Formula; Symmetry; Functional; Remark; Result; observed
hexagonal Y5Pb3; P63/mcm, No. 193; revPBE+D3; -; volume per atom 28.3 Å3/atom; -
AlB2-type ZrB2; -; r²SCAN0; -; "elastic constant C33 476 GPa; elastic constant C44 279 GPa; elastic constant C66 286 GPa"; C33 436.1 GPa (single crystal, 300 K), C44 247.5 GPa (single crystal, 300 K), C66 255.4 GPa (single crystal, 300 K, rectangular parallelepiped resonance)
XA-type Fe2CoSi; -; r²SCANh; -; net magnetization 1.47 μ_B/atom; saturation moment per atom 1.22 μB (polycrystal, 5 K, SQUID magnetometry at 5 T)
B6O; R-3m; revPBE; -; "elastic constant C33 449 GPa; elastic constant C44 176 GPa; elastic constant C66 226 GPa"; -
orthorhombic BaY2ZnO5; Pnma, No. 62; PBE0; -; calculated band-gap energy 5.48 eV; -
CdCl2-type NiI2; R-3m, No. 166; r²SCAN+U+rVV10, with HSE06's ε∞; with the DFT code's ε∞; static dielectric constant 7.1; static permittivity 6.2 (along c, infrared reflectivity)
monoclinic PbCrO4; P21/c, No. 14; rev-vdW-DF2; -; "unit cell dimension a 6.825 Å; lattice parameter b 7.463 Å; c-axis lattice parameter 8.751 Å; β 127.22 °"; b = 7.406 Å (4.5 K, time-of-flight neutron powder diffraction, on the paper's own axes)
orthorhombic Bi2I4O13; P212121, No. 19; optB86b-vdW; -; "unit cell dimension a 5.667 Å; lattice parameter b 12.350 Å; c-axis lattice parameter 16.907 Å"; a = 5.683, b = 12.394, c = 16.849 Å (163 K, diffraction, on the paper's own axes)